With HSEsol, we obtain for rhombohedral La<sub>2</sub>PtAl<sub>3</sub> (R-3m, #166) (under 2 GPa) (remark: without LO-TO splitting) a top zone-centre optical mode of 330 cm^-1. Calculations on monoclinic NbW<sub>4</sub>Mo (C2/m, #12) with HSE06 (remark: without LO-TO splitting) yield a top zone-centre optical mode of 279 cm^-1. With r2SCAN, we obtain for Ta2VC (P63/mmc) (on the lattice of Ta2AlC) (remark: doubtful; without LO-TO splitting) a top zone-centre optical mode of 646 cm^-1. With PBEsol, we obtain for nitratine (NaNO3) (R-3c) (remark: without LO-TO splitting) a top zone-centre optical mode of 1388 cm^-1. Measurements on NaNO3 (R-3c) find a highest zone-centre phonon of 1384 cm⁻¹ (powder, film, micro-Raman).